DFT results

rev-vdW-DF2 predicts that HfPtSe2Te2 [P3m1] has an atomic volume of 25.7 A^3/atom.

rVV10+U predicts that MnLaSbO6 [P312] has an atomic volume of 13.7 A^3/atom.

r2SCAN gives TaAu3Se4 [P-42m] an atomic volume of 24.7 A^3/atom.

PBEsol gives InTlF2 [Amm2] an atomic volume of 20.7 A^3/atom.

rigid-ion Morse (force field) gives lithium trisilicate [Pbcm] an atomic volume of 12.2 A^3/atom. Experiment gives Li2Si3O7 (Pbcm) a volume of 11.95 Å³/atom (298 K, diffraction).

HSE06 gives B5P2AsSb2 [P1] (P1-type order, 44% pairs of dissimilar atoms) an atomic volume of 14.2 A^3/atom.

optPBE-vdW gives Ge2Bi2S5 [P-3m1] an atomic volume of 24.4 A^3/atom.

PBEsol gives InSn2AgTe4 [P2/m] (+3% isotropic strain within the (100) plane) an atomic volume of 28.7 A^3/atom.

MACE-MPA-0+D3(BJ) (machine-learned potential) predicts that C2HCl5 [Pnma] (under an applied pressure of 2 GPa) has an atomic volume of 18.3 A^3/atom.

TM predicts that Sc2FeTl4Sn2 [I4/mmm] (remark: doubtful: the cell isn't fully relaxed) has an atomic volume of 23.3 A^3/atom.

r2SCAN predicts that VTa3C4 [Pm-3m] (+1.6% axial strain in the [001] direction) has an atomic volume of 10.8 A^3/atom.

SevenNet-0+D3(BJ) (machine-learned potential) predicts that orthophosphoric acid [Cm] has an atomic volume of 9.4 A^3/atom. When H3PO4 (P212121) is measured, the volume is 9.15 Å³/atom (295 K, diffraction).

PBEsol gives InSc3N2 [P6_3/mmc] an atomic volume of 14.8 A^3/atom.

PBEsol predicts that AlInTe2 [I-42d] has an atomic volume of 31.8 A^3/atom.

MACE-MPA-0 (machine-learned potential) predicts that ZnAlSbO [P4/nmm] has an atomic volume of 17.3 A^3/atom.

r²SCAN+D4 predicts that Al3Ga3P4N2 [P3m1] (-1.2% isotropic strain within the (11-20) plane) has an atomic volume of 16.5 A^3/atom.

PET-OMat-S (machine-learned potential) gives Sn2Ge3Se2Te3 [Imm2] (+3% uniaxial strain along [001]) an atomic volume of 29.0 A^3/atom.

PBEsol predicts that Zn5Cd3Te8 [R3m] (under an applied pressure of 4.5 GPa) has an atomic volume of 27.9 A^3/atom.

r2SCAN gives SnGaIr2Fe4 [P-4m2] an atomic volume of 13.8 A^3/atom.

r2SCAN gives Rh4VTi3 [I4/mmm] (remark: doubtful) an atomic volume of 14.5 A^3/atom.

r2SCAN gives FeMo4Hf5 [P4/mmm] an atomic volume of 17.5 A^3/atom.

PBEsol predicts that Pb3Si6C [Imm2] has an atomic volume of 22.7 A^3/atom.

PBEsol gives Nb3C2N [Immm] an atomic volume of 10.9 A^3/atom.

MACE-MPA-0 (machine-learned potential) gives Ba2MoWO6 [Fm-3m] an atomic volume of 14.5 A^3/atom.